Simulation summary

r²SCAN gives Pt<sub>3</sub>Cu<sub>3</sub>Zn<sub>2</sub> (Pmmm, No. 47) an E<sub>form</sub> of -0.37 eV/atom.
r²SCAN gives Ba<sub>6</sub>Ca<sub>6</sub>Mg(CO<sub>3</sub>)<sub>13</sub> (R3, No. 146) an E<sub>form</sub> of -2.43 eV/atom.
r2SCAN+rVV10 gives Sc4CBr5 (C2/m) an E<sub>form</sub> of -1.62 eV/atom.
r2SCAN+rVV10 gives Y<sub>10</sub>SiSb<sub>5</sub> (Pmc2<sub>1</sub>, No. 26) an E<sub>form</sub> of -1.07 eV/atom.
r²SCAN gives MgSbF<sub>6</sub> (R-3, No. 148) an E<sub>form</sub> of -2.86 eV/atom.
r²SCAN gives MnFe (P4/mmm, No. 123) an E<sub>form</sub> of 0.06 eV/atom.
r²SCAN predicts that AuGe(PO<sub>4</sub>)<sub>2</sub> (C2/m, No. 12) has an E<sub>form</sub> of -1.76 eV/atom.
r²SCAN gives Sc<sub>2</sub>FeGeSi (C2/m, No. 12) an E<sub>form</sub> of -0.67 eV/atom.
r2SCAN+U gives CrF3 (Pnma) an E<sub>form</sub> of -3.04 eV/atom. Measurements on CrF3 (R-3c) find a formation enthalpy of -1174 kJ/mol (298 K).
r2SCAN+rVV10 predicts that C10H14Cl6N4Sn (P-1) has an E<sub>form</sub> of -0.41 eV/atom.
r²SCAN gives CoBiAs (P2<sub>1</sub>/c, No. 14) an E<sub>form</sub> of -0.06 eV/atom.
r²SCAN gives europium(II) thiocyanate (C2/c, No. 15) an E<sub>form</sub> of -0.54 eV/atom.
r2SCAN+rVV10 gives UTeO5 (Pbcm) an E<sub>form</sub> of -2.39 eV/atom. Experimentally, it has a formation enthalpy of -1605 kJ/mol, or -2.377 eV/atom (298.15 K, National Bureau of Standards evaluation of thermochemical measurements).
r²SCAN predicts that Zr<sub>4</sub>PtCu<sub>3</sub> (Pmm2, No. 25) has an E<sub>form</sub> of -0.39 eV/atom.
r²SCAN predicts that C40 niobium disilicide has an E<sub>form</sub> of -0.54 eV/atom. Experiment gives it a formation enthalpy of -32.1 kcal/mol (298 K).
r²SCAN predicts that Sc2Cu2In (P42/mnm) has an E<sub>form</sub> of -0.42 eV/atom.
r2SCAN+rVV10 gives Ga<sub>2</sub>Sn<sub>2</sub>Bi (P4/mbm, No. 127) an E<sub>form</sub> of 0.16 eV/atom.
r²SCAN gives Ba6IrPdAu2 (R3) an E<sub>form</sub> of -0.48 eV/atom.
r²SCAN predicts that Cs<sub>2</sub>KAsO<sub>4</sub> (P2<sub>1</sub>/m, No. 11) has an E<sub>form</sub> of -1.87 eV/atom.
r²SCAN gives BaIn<sub>11</sub>Sn (C2/m, No. 12) an E<sub>form</sub> of -0.13 eV/atom.
r²SCAN gives alumina (R3m, No. 160) an E<sub>form</sub> of -3.20 eV/atom. In the lab, Al2O3 (phase not stated) shows a formation enthalpy of -3.474 eV/atom (298.15 K).
r²SCAN predicts that Na<sub>3</sub>MoO<sub>4</sub>F (Pnma, No. 62) has an E<sub>form</sub> of -2.38 eV/atom.
r2SCAN+U gives Na<sub>2</sub>CuO<sub>2</sub> (Immm, No. 71) an E<sub>form</sub> of -1.27 eV/atom.
r²SCAN gives Co<sub>3</sub>Cu<sub>2</sub>Al<sub>8</sub> (Cmmm, No. 65) an E<sub>form</sub> of -0.32 eV/atom.
r²SCAN gives Ag2Au6Sb (Cmmm) an E<sub>form</sub> of 0.05 eV/atom.
r²SCAN gives Ag<sub>2</sub>Au<sub>7</sub>In<sub>2</sub> (Immm, No. 71) an E<sub>form</sub> of -0.13 eV/atom.
r²SCAN gives Ca<sub>2</sub>Ni<sub>3</sub>CuAs<sub>4</sub> (P-4m2, No. 115) an E<sub>form</sub> of -0.69 eV/atom.
r²SCAN gives Pd8Al2Se (P4/mmm) an E<sub>form</sub> of -0.54 eV/atom.
r²SCAN gives SrMg<sub>5</sub>Zn<sub>2</sub> (Immm, No. 71) an E<sub>form</sub> of -0.12 eV/atom.
r²SCAN gives TiFeCoGa (F-43m, No. 216) an E<sub>form</sub> of -0.36 eV/atom.
r²SCAN predicts that Fe<sub>19</sub>Ge<sub>12</sub> (C2, No. 5) has an E<sub>form</sub> of 0.00 eV/atom.
r²SCAN predicts that BaTiTeO<sub>6</sub> (P-31c, No. 163) has an E<sub>form</sub> of -2.45 eV/atom.